With DFT-PBEsol, we obtain for the TiNbRu2 (110) surface in P4/mmm (8.6 Å thin film) a work function of 4.5 eV. Calculations on the chalcopyrite CuInS2 (110) surface in I-42d (3.9 Å thin film) with SevenNet-l3i5+D3(BJ) (machine-learned potential) yield a γ_surf of 0.6 J/m². Calculations on MoW2O9 in Cmmm with DFT-PBEsol (remark: doubtful: it includes the strain energy of another functional's geometry) yield a WO3–MoO3 mixing energy (P6/mmm endmembers as reference) of 0.988 meV per atom. Calculations on the ordered Mg0.5Cd0.5S0.5Te0.5 (11-20) surface in P3m1 (4.3 Å thin film) with HSE06@PBE yield a calculated minimum direct band gap of 3.595 eV. Calculations on the NiCuO4 (110) surface in Imma (4.0 Å thin film) with DFT-PBEsol (remark: doubtful) yield a N(E) within ~0.2 eV of E_F of 0.449 states/eV per atom and a spin polarization P close to the Fermi level of -69.50 %. Calculations on the Fe3Ni2 (110) surface in I4/mmm (5.3 Å thin film) with EAM (force field) yield a γ_surf of 1.7 J/m². Calculations on a neutral lanthanum-site vacancy in LaCo2Ge in R-3m (32-atom simulation cell) with DFT-r2SCAN yield a N(E) within ~0.4 eV of E_F of 1.035 states/eV per atom. With revPBE, we obtain for ZrMoTe8 in P422 (remark: doubtful: it includes the strain energy of another functional's geometry) a formation energy per atom of -0.3 eV atom⁻¹. Calculations on a vanadium dopant on a tungsten site in a sheet of WS2 (+0.5% in-plane biaxial strain, 25% V doping) with DFT-PBEsol yield a thickness excluding van der Waals radii of 3.114 angstrom, a mean dopant–neighbour distance over the 6 closest atoms of 2.348 angstrom and a relative change in area per atom of 0.000 %. Calculations on the ordered Mg0.25Zn0.75O (11-20) surface in P3m1 (6.5 Å thin film) with DFT-PBEsol yield an ionization potential of 5.9 eV. Calculations on the (11-20) surface of Al2CO in P-6m2 (5.2 Å film) with r2SCAN+rVV10 (remark: doubtful: it includes the strain energy of another functional's geometry) yield a γ_surf of 1.6 J/m². Calculations on the WC-type NbN (11-20) surface in P-6m2 (4.4 Å thin film) with DFT-PBEsol yield a work function of 3.9 eV. Experiment gives NbN (phase not stated) a work function of 3.92 eV. With DFT-r2SCAN, we obtain for a germanium dopant on a gallium site in In2GaSb3 in Cm (site fraction 1/5) an a of 7.868 angstrom, a b of 13.63 angstrom, a c lattice constant of 4.563 angstrom, a mean dopant–neighbour distance over the 4 closest atoms of 2.719 angstrom and a relative change in volume per atom of 1.185 %. With AM05, we obtain for a carbon dopant on a nitrogen site (site 2 of 4) in ordered Ga0.25Al0.75N in P3m1 (1-in-16 doping, with +3% equibiaxial strain parallel to (0001)) a net spin magnetization integrated over the cell of 0.959 μ_B and a maximum spin magnetic moment on a single atom of 0.362 μ_B. With r2SCAN+rVV10, we obtain for a sheet of NaLiNb2Br12 in Pc (2 layers) (remark: doubtful) an EA of 5.3 eV. With PET-OMAD-S (machine-learned potential), we obtain for the TaRu2Al (110) surface in P4/mmm (4.4 Å thin film) a γ_surf of 2.5 J/m². Calculations on the ordered NbAs0.5P0.5 (100) surface in Pmm2 (15.2 Å thin film) with DFT-PBEsol yield an avg. NN distance r_NN of 2.519 angstrom, a film thickness (nucleus to nucleus) of 13.74 angstrom and a shortest interatomic distance of 2.372 angstrom. With DFT-r2SCAN, we obtain for YSc2In2N5 in Imm2 an a of 3.285 angstrom, a b of 4.681 angstrom, a c lattice constant of 16.34 angstrom, a mass density of 6.323 g/cm³, an avg. NN distance r_NN of 2.286 angstrom and a shortest interatomic distance of 2.262 angstrom. With PBE+D3(BJ), we obtain for ordered In0.5Al0.5N in Cm (remark: doubtful) a directionally averaged hole effective mass (harmonic mean) of 0.494 m_0. Calculations on a two-dimensional (2D) nanosheet of ordered InTe0.5Se0.5 in P63mc (2 ML) with rev-vdW-DF2 yield a calculated band gap of 0.7 eV. With rev-vdW-DF2, we obtain for In substituting for Si (site 1 of 2) in SiC in P-6m2 (1 in 18) a calculated maximum gap around the Fermi energy of 1.291 eV and a calculated E_LUMO − E_HOMO of 0.000 eV. Measurements on undoped SiC (6H, P63mc) find a band gap of 2.9 eV. With DFT-PBE, we obtain for the (110) facet of TiO2(B) in C2/m (7.1 Å thin film) an ionization potential of 7.2 eV. Experimentally, TiO2 (P42/mnm) has an ionisation energy of 8 eV ((110) face). With DFT-PBEsol, we obtain for a neutral antimony-on-aluminum antisite defect (site 1 of 2) in ordered Ga0.2Al0.8Sb in Imm2 (30-atom cell, chemical potentials of the pure elements) an energy of formation of 1.7 eV. Calculations on a chlorine dopant on an oxygen site (3-fold site) in LaTi2BiO6 in R32 (site fraction 1/18) with DFT-r2SCAN yield an a of 5.807 angstrom, a c lattice constant of 13.52 angstrom, a mean dopant–neighbour distance over the 2 closest atoms of 2.526 angstrom and a relative change in volume per atom of 5.620 %.